Computed values

| Formula | Space group | Functional | Volume [Å³/atom] | expt. |
|---|---|---|---|---|
| tetragonal CCaPdRh2 | P4/mmm | r2SCAN | 14.5 | - |
| C2H5N5 | P21/c | r2SCAN+rVV10 | 8.3 | volume = 8.71 Å³/atom (293 K, diffraction) |
| monoclinic AgF6Ge | C2/m | r2SCAN+rVV10 | 13.5 | - |
| tetragonal AlO6TiV | P42nm | r2SCAN | 9.7 | - |